Calculated properties

formula	symmetry	system	method	cell volume per atom [Å^3/atom]	lab value
Nb2RuCo	P4/mmm	-	r2SCAN+rVV10	14.8	-
InAl2As2P	P3m1	-	PBEsol	23.6	-
Au4Sn	I4/m	-	HSE06	18.6	-
LaAg2Zn	R-3m	-	rev-vdW-DF2	22.3	-
HfS2	R-3m	-	r2SCAN+D3(BJ)	22.7	-
CaLiBi	I4/mmm	-	r2SCAN	27.9	-
1T-PtS2	-	-	SCAN+rVV10	18.9	volume 18.26 Å³/atom (diffraction)
3R-MoS2	R3m	-1.6% equibiaxial strain in (0001)	rev-vdW-DF2	17.5	unstrained MoS2 (R3m): volume 17.68 Å³/atom (diffraction)